Computed values

Q: What does r2SCAN+rVV10 give for tetragonal Cs2RhBr5 (space group I4mm)?
A: The minimum rhodium–bromine bond distance d_min is 2.38 Å and the minimum cesium–bromine bond distance d_min is 3.68 Å.

Q: What does r²SCAN give for NbMoAs4 (space group Cm) (remark: metallic, and in good metals electrons carry most of the heat)?
A: The bulk modulus divided by modulus of rigidity is 1.61, the longitudinal sound velocity is 5.77 km s⁻¹, the transverse sound velocity is 3.37 km s⁻¹, the average elastic wave velocity vm is 3.73 km s⁻¹, the θD is 427 K and the κph,min is 1.0 W/mK.

Q: What does r²SCAN give for SrFeRhP2 (space group I-4m2)?
A: The average Bader volume of Sr is 18.6 Å^3, the average Bader volume of Fe is 11.9 Å^3, the average Bader volume of Rh is 17.7 Å^3 and the average Bader volume of P is 21.2 Å^3.

Q: What does r²SCAN give for BaCaZn10 (space group Pmmm) (remark: metallic, and in good metals electrons carry most of the heat)?
A: The bulk modulus divided by modulus of rigidity is 2.04, the longitudinal sound velocity is 4.07 km s⁻¹, the transverse sound velocity is 2.22 km s⁻¹, the average elastic wave velocity vm is 2.47 km s⁻¹, the θD is 279 K and the κph,min is 0.68 W/mK.

Task: estimate the r2SCAN shifted to the HSE06 gap result for Ca2PbUO6 (space group R3).
Answer: long-wavelength index of refraction 2.09, high-frequency dielectric constant 4.37, refractive index at 589 nm 2.17, birefringence Δn at long wavelengths 0.017, optical anisotropy Δn (589 nm) 0.014 and Abbe number Vd 19

Q: What does r2SCAN+rVV10 give for cubic La3Sb (space group Pm-3m)?
A: The NN La–La separation is 3.52 Å and the minimum lanthanum–antimony bond distance d_min is 3.52 Å.

Task: estimate the r²SCAN result for orthorhombic LaPtAl2 (space group Cmcm).
Answer: bulk modulus 90 GPa

Q: What does r2SCAN+U give for NaTlNpCl6 (space group P-31c)?
A: The μ0M is 0.12 T.

Q: What does r2SCAN+rVV10 give for tetragonal Ag(XeF2)2(PF6) (space group I4/mcm)?
A: The hole effective mass mh* in the (001) plane is 1.0 mₑ and the m*h,∥c is 0.54 mₑ.

Q: What does r²SCAN give for FePd3 (space group R-3m)?
A: The μ0M is 0.83 T and the spin polarization at the Fermi level is -55 %.
Measurements on FePd3 (Pm-3m) find a saturation moment per atom of 1.147 μB (experimental moment per unit cell).

Task: estimate the r2SCAN+SOC result for rhombohedral NaB6C6N12H30I (space group R-3).
Answer: VB split-off energy 0.83 eV, spin-orbit-induced spin splitting in the valence band 0.00 meV, spin-splitting coefficient αVB 0.00 eV Å, conduction band spin-splitting energy 0.00 meV and conduction-band spin-splitting coefficient α 0.00 eV Å

Q: What does r2SCAN+U give for rhombohedral nickel stannate (space group R3c)?
A: The net magnetic moment μ is 0.00 Bohr magnetons per atom.

Task: estimate the r²SCAN result for Y3Fe8Al (space group R3m).
Answer: average Bader volume of Y 14.7 Å^3, average Bader volume of Fe 16.2 Å^3 and average Bader volume of Al 16.4 Å^3

Task: estimate the r2SCAN+U result for rhombohedral NiBO3 (space group R-3c).
Answer: plasma frequency 2.15 eV, root mean square (RMS) electron velocity on the Fermi surface 2.72 ×10⁵ m/s, ρλ 30.9 ×10⁻¹⁶ Ω m², lowest plasma frequency ωp 2.13 eV, maximum Drude plasma frequency 2.19 eV and ρλ product along the best axis 30.7 ×10⁻¹⁶ Ω m²

Q: What does r²SCAN give for monoclinic Ca3(SeO4)(TeO3)2 (space group P2_1)?
A: The bulk modulus is 47 GPa.

Q: What does r²SCAN give for orthorhombic Ca2Pt2Cd (space group Immm)?
A: The partial DOS of Ca 3d states at EF per eV and Ca atom is 0.32, the partial DOS of Pt 5d states at EF per eV and Pt atom is 0.17 and the partial DOS of Cd 4d states at EF per eV and Cd atom is 0.011.